First-principles data

formula & space group & system & functional & result & experiment \\
\hline
tetragonal Sr$_{2}$HFCl$_{2}$ & P$\bar{4}$m2, #115 & neutral vacancy on the Cl sublattice (VCl), 24 atoms per supercell & DD-RSH-CAM & theoretical largest energy gap near the Fermi level 3.975 eV; theoretical HOMO-LUMO energy gap ΔE$_{HL}$ 2.252 eV; net spin magnetisation per cell 1 μB; largest single-site spin moment (m$_{max}$) 0.016 μB & - \\
Al2O3 & Pbcn & H substituting for O (site 1 of 2), 1 in 24 & DSH & theoretical largest energy gap near the Fermi level 5.506 eV; theoretical HOMO-LUMO energy gap ΔE$_{HL}$ 2.920 eV; net spin magnetisation per cell 1 μB; largest single-site spin moment (m$_{max}$) 0.129 μB & undoped Al2O3 (α, R-3c): band gap = 8.8 eV (direct) \\
monoclinic CdHg$_{2}$Zn$_{2}$Se$_{5}$ & Cm, #8 & Zn-site Ga (GaZn) (site 1 of 2), 1-in-6 replacement & HSE06 hybrid DFT & theoretical largest energy gap near the Fermi level 0.382 eV; theoretical HOMO-LUMO energy gap ΔE$_{HL}$ 0.000 eV & - \\
AuCoF$_{6}$ & - & freestanding sheet & HSEsol & theoretical largest energy gap near the Fermi level 3.520 eV; theoretical HOMO-LUMO energy gap ΔE$_{HL}$ 3.520 eV; largest single-site spin moment (m$_{max}$) 3.123 μB & - \\
6H-ZnS & P6$_{3}$mc, #186 & neutral vacancy on the S sublattice (VS) (site 2 of 3), 36 atoms per supercell & GGA-PBEsol & theoretical largest energy gap near the Fermi level 2.007 eV; theoretical HOMO-LUMO energy gap ΔE$_{HL}$ 2.007 eV & undoped ZnS (6H, P63mc): band gap = 3.84 eV \\
delafossite CuInO$_{2}$ & - & In-site Ca (CaIn), 1-in-7 replacement & optB86b-vdW & theoretical largest energy gap near the Fermi level 1.007 eV; theoretical HOMO-LUMO energy gap ΔE$_{HL}$ 0.000 eV & - \\
tetragonal Mg$_{2}$CuGaSe$_{4}$ & I$\bar{4}$2m, #121 & Se-site Cl (ClSe), 1-in-20 replacement & GGA-PBEsol & theoretical largest energy gap near the Fermi level 0.575 eV; theoretical HOMO-LUMO energy gap ΔE$_{HL}$ 0.000 eV & - \\
triclinic ordered GaTe$_{0.5}$Se$_{0.5}$ & P$\bar{1}$, #2 & neutral Se on the Ga site (SeGa) (site 4 of 4), 32 atoms per supercell & r²SCANh & theoretical largest energy gap near the Fermi level 0.893 eV; theoretical HOMO-LUMO energy gap ΔE$_{HL}$ 0.893 eV; net spin magnetisation per cell 1 μB; largest single-site spin moment (m$_{max}$) 0.390 μB & GaTe0.5Se0.5 (alloy, monoclinic, C2/m): band gap = 1.8 eV (nanostructure, photoluminescence) \\
orthorhombic InGaPAs & Pmm2, #25 & P-site S (SP) (next to 2 Ga and 2 In), 1-in-8 replacement & rMS-RPBEl & theoretical largest energy gap near the Fermi level 0.416 eV; theoretical HOMO-LUMO energy gap ΔE$_{HL}$ 0.000 eV & - \\
BeTe & F-43m & - & HSE06 hybrid DFT & theoretical largest energy gap near the Fermi level 2.787 eV; theoretical HOMO-LUMO energy gap ΔE$_{HL}$ 2.787 eV & band gap = 2.8 eV (zinc blende, 300 K, indirect, optical reflection) \\
Sn5S6Se4 & - & Cl substituting for S (site 2 of 3) in a sheet, 1 in 12 & r²SCAN+rVV10 & theoretical largest energy gap near the Fermi level 1.219 eV; theoretical HOMO-LUMO energy gap ΔE$_{HL}$ 0.000 eV & - \\
monoclinic Zn$_{6}$S$_{2}$SeTe$_{3}$ & Cm, #8 & - & HLE17 & theoretical largest energy gap near the Fermi level 1.469 eV; theoretical HOMO-LUMO energy gap ΔE$_{HL}$ 1.469 eV & - \\